Calculated properties

LaScSi2O7 (C2) | MACE-MPA-0 (machine-learned potential) | cell volume per atom 13.1 Å³/atom
La2ZnP2Te (P-6m2) | LDA (VWN) | computed lowest direct bandgap 1.456 eV
hexagonal NiS, -1.2% biaxial strain in the (0001) plane | DFT-PBEsol (remark: without LO-TO splitting) | highest-frequency Γ mode without LO–TO splitting 295 1/cm [observed: unstrained NiS (R3m): highest zone-centre phonon 370 cm⁻¹ (Raman)]
Ni5Pt6Mn (P4/mmm), +2% biaxial strain in the (001) plane, other dimensions held | DFT-PBE | net magnetic moment μ 0.83 μB per atom
2H-SnS2 (P-3m1), +0.8% biaxial strain in the (0001) plane | DFT (LDA) | average electron effective mass 0.36 mₑ
AlInYN3 (P3m1), -3% biaxial strain in the (0001) plane | DFT-PBEsol | lattice strain perpendicular to the (0001) planes 1.546 %
PbTiBa2O6 (P4/mmm) | DFT-PBE | a-axis length 4.194 Å | lattice parameter c 8.339 Å | mass per unit volume 7.082 g/cm^3 | mean nearest-neighbor separation 2.200 Å
Sr2GeMnO6 (P-3m1), at 6 GPa | PBE+U (remark: not the ground state) | highest spin moment of any atom 2.839 μ_B
Zr3GeO8 (I-42m), -1.6% biaxial strain in the (001) plane | PET-OMat-S (machine-learned potential) | energy relative to the unstrained structure 8.423 meV per atom | average in-plane stress (σxx + σyy)/2 (tensile > 0) -7.607 GPa
Mg (Fm-3m) | PET-MAD-S 1.6 (machine-learned potential) | longitudinal acoustic velocity (polycrystalline average) 5.794 km/s | polycrystalline shear wave velocity 2.996 km/s | Debye temperature from elastic constants 351.6 K [observed: Mg (P63/mmc): transverse speed of sound 3050 m/s (mean value); Mg (hcp, P63/mmc): longitudinal speed of sound 5700 m/s, or 5.7 km/s (293 K); Mg (phase not stated): Debye temperature 320 K (calorimetric, non-cubic crystal, approximate average value, specific heat)]
WGa3In3O12 (R3) | DFT-PBE | a-axis length 9.471 Å | lattice parameter c 8.666 Å | mass per unit volume 6.878 g/cm^3 | mean nearest-neighbor separation 1.970 Å | minimum first-shell distance around In 2.119 Å | maximum first-shell In–neighbour separation r_max 2.587 Å
In4PAs3 (Cmm2), +3.6% biaxial strain in the (100) plane | DFT (LDA) | computed band gap 0.00 eV
AlCuPt2 (P4/mmm), -1.5% uniaxial strain along [110] | EAM (force field) (remark: doubtful: it relaxed to a cell whose proportions differ from the given one's by over 8%) | cell volume per atom 13.9 Å³/atom
InCuSe2 (Amm2) | MACE-MPA-0 (machine-learned potential) | compression modulus 46 GPa [observed: InCuSe2 (chalcopyrite, I-42d): bulk modulus 53.6 GPa]
Al2GaBN4 (Pmm2) | PET-MAD-S 1.6 (machine-learned potential) | total-energy difference E − E(ordered Pm) 3.208 meV per atom
SiO2 (P6222), -2% biaxial strain in the (10-10) plane | BKS (force field) | cell volume per atom 13.6 Å³/atom [observed: unstrained SiO2 (P6222): volume 13.23 Å³/atom (diffraction)]
GeSn2N4 (Pm) | DFT-PBEsol (remark: doubtful) | hole conductivity effective mass (directional harmonic mean) 1.977 mₑ
Hf2Ba2P3F3 (P-6m2) | PET-MAD-S 1.6 (machine-learned potential) | cell volume per atom 23.3 Å³/atom
TiZrPb2O6 (R3m) | DFT-PBEsol | cell volume per atom 13.3 Å³/atom
AlYO3 (C2/m) | WC (remark: doubtful) | hole conductivity effective mass (directional harmonic mean) 1.349 mₑ
ZrMoS4 (Cmmm) | LAK | N(E) within ~0.2 eV of EF 0.793 states/eV per atom
Ga2SeS (R3m) | SevenNet-l3i5+D3(BJ) (machine-learned potential) | lowest optical-branch frequency at the BZ center (negative for an imaginary mode) 52.37 1/cm
rhombohedral TiBaO3, +1.5% uniaxial strain along [0001] | GW (G0W0@PBE) | computed band gap 3.95 eV [observed: unstrained TiBaO3 (perovskite, P4mm): band gap 3.3 eV (approximate)]
Nb4Ag2O11 (C2/m) | DFT-PBEsol (remark: doubtful) | hole conductivity effective mass (directional harmonic mean) 2.819 mₑ